DFT results

[PBEsol] AlB2-type HfB2 in P6/mmm: volume = 9.7 Å³ per atom [experimental value: volume = 9.90 Å³/atom (diffraction)]
[MACE-MPA-0 (machine-learned potential)] hexagonal W3AlC2 in P63/mmc, under biaxial strain of +2.25% in the (0001) plane: volume = 12.5 Å³ per atom
[PBEsol] Ru3Pt in P-6m2, -1% biaxial strain in the (0001) plane: volume = 13.6 Å³ per atom
[PBEsol] tetragonal Na4CdTl3 in P-4m2: volume = 25.4 Å³ per atom
[PBEsol] rock-salt AgCl in Fm-3m: volume = 20.1 Å³ per atom [experimental value: volume = 21.33 Å³/atom (diffraction)]
[PBE+D3(BJ)] monoclinic NbPt2Te6 in C2/m: volume = 25.4 Å³ per atom
[MACE-MPA-0 (machine-learned potential)] cubic Sr2HfGeO6 in Fm-3m: volume = 12.6 Å³ per atom
[LDA] Sr3Ga in Fm-3m: volume = 33.8 Å³ per atom